Calculated properties

formula, symmetry, functional, result, expt.
Cs₂Zn₃S₄, Ibam, HSE06, theoretical Eg (direct) 3.99 eV, -
MgZnO₂, P4/mmm, HSE06, theoretical Eg (direct) 4.68 eV; density ρ 5.30 g/cm³, "MgZnO2 (alloy, P63mc): band gap 4.5 eV (film)"